Simulation summary

SCAN+rVV10 gives Sb substituting for N (next to 2 Ge and 1 Hf) in HfGeN2O in Cm (1 in 14) (remark: doubtful: it includes the strain energy of another functional's geometry) a substitution energy of 1.94 eV.
SCAN+rVV10 gives the (11$\bar{2}$0) face of ordered ScP$_{0.5}$As$_{0.5}$ in R$\bar{3}$m, #166 (7.5 Å thick) a calculated band gap of 0.00 eV.
GGA-PBEsol predicts that the Nb$_\text{Mg}$ defect in spinel Mg$_2$VO$_4$ (substituted fraction x = 1/8) has a density of states within about 0.4 eV of the Fermi level of 0.356 states/eV per atom, a spin polarisation near the Fermi level of 95.94 %, a net spin moment of the cell of 7 μB and a largest spin moment on one atom of 1.240 μB.
HSE predicts that In$_3$Sn$_3$Se$_8$ in R$\bar{3}$m, #166 has a density of states within about 0.4 eV of the Fermi level of 0.332 states/eV per atom.
r²SCAN+D3(BJ) predicts that the (110) surface of Ti4Nb3 in I4/mmm (4.6 Å film) has a work function of 4.41 eV.
GGA-PBEsol gives the (100) face of CuIrS$_2$ in C2/m, #12 (17.5 Å thick) a calculated smallest direct gap of 0.678 eV.
LDA predicts that the Nb$_\text{Ge}$ defect in germanium(IV) selenide in I$\bar{4}$2d, #122 (substituted fraction x = 1/10) has a calculated gap between filled and empty levels of 0.091 eV.
AM05 predicts that the (10$\bar{1}$0) face of CrRhAs in P$\bar{6}$2m, #189 (5.5 Å thick) (remark: not the ground state; doubtful: it includes the strain energy of another functional's geometry) has a surface energy of 1.67 J/m².
GGA-PBEsol predicts that RhAu$_3$Cu$_4$ in C2/m, #12 (remark: doubtful: it relaxed to a cell whose proportions differ from the given one's by over 8%) has a lowest optical phonon at the zone centre (negative if imaginary) of 81.40 cm⁻¹.
LDA predicts that Ba$_2$CuGe$_3$ in Fmmm, #69 has a density of states within about 0.4 eV of the Fermi level of 0.390 states/eV per atom.
r²SCAN gives a (10$\bar{1}$0)-oriented film of Nb$_6$CN$_2$ (film thickness ~9 Å, plane indexed on the ordered lattice) a work function of 3.58 eV.
r²SCAN predicts that the (010) surface of CaYIr2Ga in Imm2 (8.6 Å film) has a surface energy of 1.47 J/m².
TM predicts that 2H-niobium disulphide has a density of states within about 0.4 eV of the Fermi level of 0.708 states/eV per atom.
r²SCAN predicts that Rb$_2$IrF$_6$ in Fm$\bar{3}$m, #225 (remark: doubtful: the average over energy may be far from the value at the Fermi level itself, and can even change the other way) has a density of states within about 0.4 eV of the Fermi level of 0.489 states/eV per atom and a spin polarisation near the Fermi level of -89.11 %.
GGA-PBEsol gives CaFeGe$_2$O$_6$ in C2/c, #15 a magnetic moment of 0.40 μB per atom.
GGA-PBEsol gives the Pd$_\text{Pt}$ (q = 0) defect in Fe$_4$PtPd$_3$ in Pmma, #51 (vs. pure elements, 32 atoms/cell) a formation energy of 0.37 eV.
r²SCAN gives MnIr$_3$Al$_2$ in P$\bar{3}$m1, #164 a transverse speed of sound in a polycrystal of 3.002 km/s and an elastic Debye temperature of 416.9 K.
r²SCAN+rVV10 gives the W$_\text{Ti}$ defect in L12 TiPd$_3$ (substituted fraction x = 1/8) a substitution energy of 3.58 eV.
r²SCAN gives a (100)-oriented film of Mn$_2$Pt$_5$Zn (roughly 8 Å in thickness, a {110} face of the cubic parent, outermost manganese substituted with iron) a work function of 4.73 eV.
GGA-PBEsol predicts that cadmium(II) sulfide in Cm, #8 has a volume of 24.8 Å³ per atom. In experiments on CdS (F-43m), the volume is 24.81 Å³/atom (diffraction).
vdW-DF3-opt2 gives the Bi$_\text{Te}$ defect in a sheet of Pt$_3$TeSe$_5$ (substituted fraction x = 1/4) (remark: doubtful) a work function of 5.66 eV.
HSE gives the (100) face of ordered CdS$_{0.6}$Se$_{0.2}$Te$_{0.2}$ in Imm2, #44 (4.3 Å thick) a mean distance to the nearest neighbour of 2.502 Å, a distance between the film's outermost nuclei of 6.378 Å and a shortest distance between two atoms of 2.448 Å.
SevenNet-l3i5 (machine-learned potential) gives ordered Co$_2$Si$_{0.25}$Ge$_{0.75}$ in Pm, #6 a formation energy of -0.25 eV per atom.
MS0 predicts that the (11$\bar{2}$0) face of BaCoF$_6$ in R$\bar{3}$m, #166 (10.9 Å thick) has an electron affinity of 7.96 eV.